Computed values

Compound & Symmetry & System & measured & Theory & Remark & Result \\
\hline
LaScGe2O7 & C2 & - & - & DFT-HSE06 & - & computed largest energy gap near the Fermi level 5.832 eV; computed HOMO-LUMO energy gap ΔEHL 5.832 eV \\
YLu2TaO7 & Cmcm & Lu_{Y}^0, supercell size: 44 atoms & - & DFT-HSE06 & - & computed largest energy gap near the Fermi level 4.988 eV; computed HOMO-LUMO energy gap ΔEHL 4.988 eV \\
Ga5PAs2Sb2 & P1 & Li_{i}^0, supercell size: 30 atoms & - & DFT-HSE06 & - & computed largest energy gap near the Fermi level 0.902 eV; computed HOMO-LUMO energy gap ΔEHL 0.000 eV \\
KIrS2 & R3m & Sb_{S} (site 1 of 2), 1/14 substitution & - & DFT-HSE06 & - & computed largest energy gap near the Fermi level 1.916 eV; computed HOMO-LUMO energy gap ΔEHL 0.000 eV \\
Cd3B2O6 & P-1 & neutral O vacancy (site 3 of 6), 44-atom cell & - & DFT-PBEsol & - & computed largest energy gap near the Fermi level 1.413 eV; computed HOMO-LUMO energy gap ΔEHL 1.413 eV \\
Ge2Bi2Te5 & R3m & Sb_{Bi} (site 2 of 2), 1/8 substitution & - & HISS & - & computed largest energy gap near the Fermi level 0.503 eV; computed HOMO-LUMO energy gap ΔEHL 0.503 eV \\
AgInGeS4 & I-4 & Sn_{In}, 1/5 substitution & - & N12 & - & computed largest energy gap near the Fermi level 0.948 eV; computed HOMO-LUMO energy gap ΔEHL 0.000 eV \\
Ca2Ta2O7 & Fd-3m & - & - & HSE12 & - & computed largest energy gap near the Fermi level 4.332 eV; computed HOMO-LUMO energy gap ΔEHL 4.332 eV \\
Ba2Zr2O5 & P4/mmm & Ca_{Ba} (8-fold site), 1/8 substitution & - & DFT-HSE06 & - & computed largest energy gap near the Fermi level 2.639 eV \\
MnBiS2Br & C2/m & - & - & DFT-r2SCAN & not the ground state & computed largest energy gap near the Fermi level 1.414 eV; computed HOMO-LUMO energy gap ΔEHL 1.414 eV \\
Cs2AuBi & Cmcm & Te_{Bi}, 1/8 substitution & - & B1WC & - & computed largest energy gap near the Fermi level 0.578 eV; maximum spin magnetic moment on a single atom 0.089 Bohr magnetons \\
ScBiO3 & R-3 & Bi_{Sc}^0, supercell size: 30 atoms & - & DD-RSH-CAM & - & computed largest energy gap near the Fermi level 4.135 eV; computed HOMO-LUMO energy gap ΔEHL 4.135 eV \\
LuAlO3 & Imma & Si_{Al}, 1/8 substitution & - & BEEF-vdW & - & computed largest energy gap near the Fermi level 4.808 eV; computed HOMO-LUMO energy gap ΔEHL 0.000 eV \\
NaGeSbO5 & C2/c & S_{O} (site 2 of 3), 1/20 substitution & - & DFT-HSE06 & - & computed largest energy gap near the Fermi level 3.167 eV; computed HOMO-LUMO energy gap ΔEHL 3.167 eV \\
NaAg2BiBr6 & R3 & - & - & DD-r2SCANH & - & computed largest energy gap near the Fermi level 4.352 eV; computed HOMO-LUMO energy gap ΔEHL 4.352 eV \\
herzenbergite (SnS) & - & Mo_{Sn}, 1/16 substitution & undoped SnS (alpha-SnS, orthorhombic Pnma): band gap 1.05 eV & TPSSh & doubtful: the moment doesn't fit the electron count, so bands are partly filled on this k-mesh & computed largest energy gap near the Fermi level 0.864 eV; computed HOMO-LUMO energy gap ΔEHL 0.000 eV; total magnetization of the cell 2.5 Bohr magnetons; maximum spin magnetic moment on a single atom 2.302 Bohr magnetons \\
Mo2SSe2Te & - & Br_{S} in a sheet, 25% Br doping & - & DFT (LDA) & doubtful: the moment doesn't fit the electron count, so bands are partly filled on this k-mesh & computed largest energy gap near the Fermi level 1.148 eV; computed HOMO-LUMO energy gap ΔEHL 0.000 eV \\
CaPS3 & P21/c & I_{S} (site 3 of 3), 1/24 substitution & - & DFT-HSE06 & - & computed largest energy gap near the Fermi level 1.502 eV; computed HOMO-LUMO energy gap ΔEHL 1.226 eV; total magnetization of the cell 1 Bohr magnetons; maximum spin magnetic moment on a single atom 0.238 Bohr magnetons \\
MgAs2 & I4122 & - & - & DFT-HSE06 & - & computed largest energy gap near the Fermi level 1.512 eV; computed HOMO-LUMO energy gap ΔEHL 1.512 eV \\
BaPdI4O12 & P1 & F_{O} (site 4 of 12), 8.33% F doping & undoped BaPdI4O12 (P1): band gap 1.97 eV (UV-vis diffuse reflectance) & WC & doubtful & computed largest energy gap near the Fermi level 0.715 eV \\
In4Al3As4Sb3 & Imm2 & - & - & DFT-HSE06 & - & computed largest energy gap near the Fermi level 0.746 eV; computed HOMO-LUMO energy gap ΔEHL 0.746 eV \\
Mg3Cd2ZnSe6 & P3m1 & - & - & DFT-HSE06 & - & computed largest energy gap near the Fermi level 2.161 eV; computed HOMO-LUMO energy gap ΔEHL 2.161 eV \\
Zn2Ga3AlO8 & R-3m & - & - & DFT-r2SCAN & - & computed largest energy gap near the Fermi level 3.517 eV; computed HOMO-LUMO energy gap ΔEHL 3.517 eV \\
chalcopyrite CuAlS2 & - & Ni_{Al}, 1/8 substitution & CuAlS2 (I-42d): band gap 3.55 eV (as the free exciton's energy, at 10 or 77 K, by photoluminescence, on a single crystal) & DFT-HSE06 & doubtful: the run may have ended in a false, metastable or unconverged electronic or spin state & computed largest energy gap near the Fermi level 1.549 eV; computed HOMO-LUMO energy gap ΔEHL 0.000 eV; total magnetization of the cell 1 Bohr magnetons; maximum spin magnetic moment on a single atom 1.044 Bohr magnetons \\